First-principles data

compound	symmetry	system	method	remark	result	observed
LaHfNbO6	P-31c	(0001) biaxial strain, ε = -0.5%	SevenNet-l3i5+D3(BJ) (machine-learned potential)	-	volume 14 Å³/atom	-
TiBiS2	P-6m2	+1.8% shear, axes [11-20] and [0001]	WC	-	density of states within about 0.2 eV of the Fermi energy 0.762 states/eV per atom; spin polarization P close to the Fermi level -2.31 %; max. atomic spin moment m_s 0.123 μ_B	-
EuAgSF	P4/nmm	-	r²SCAN	-	computed electronic band gap 0.0 eV	-
copper(II) metasilicate	R-3	-	PBEsol+SOC	-	net magnetic moment μ 0.2 Bohr magnetons per atom	-
Pb3SnSTe3	R3m	+2% uniaxial strain along [0001], other dimensions held	PBEsol	without LO-TO splitting	highest optical phonon frequency at Γ 178 cm⁻¹	-
BaAg2GeSSe3	P1	+2% axial strain in the [100] direction	HSE06	-	volume 27 Å³/atom	-
TaAl	P4/nmm	lattice fixed to that of WAl	WC	-	density of states within about 0.2 eV of the Fermi energy 0.740 states/eV per atom; average electron speed at the Fermi level 4.562 10⁵ m/s	-
La6InAgZn4	I4/mmm	-	r²SCAN	without LO-TO splitting	highest optical phonon frequency at Γ 131 cm⁻¹	-
gallium(I) chloride	Cmcm	+0.8% axial strain in the [001] direction	B1WC	-	computed electronic band gap 1.0 eV	-
CrNiIrPt	Pmmm	-	PBEsol	-	ν_VRH 0.280; isotropic aggregate V_P 5.352 km s⁻¹; transverse wave speed c_T in a polycrystalline solid 2.960 km s⁻¹; elastic-constant Debye temperature T_D 418.5 K	-
4H-stannic selenide	-	-	BEEF-vdW	-	volume 30 Å³/atom	SnSe2 (P-3m1): volume 25.73 Å³/atom (diffraction)
TiCu7	Fm-3m	lattice fixed to that of TiIr7	MS-B86bl	doubtful	max. atomic spin moment m_s 1.030 μ_B	-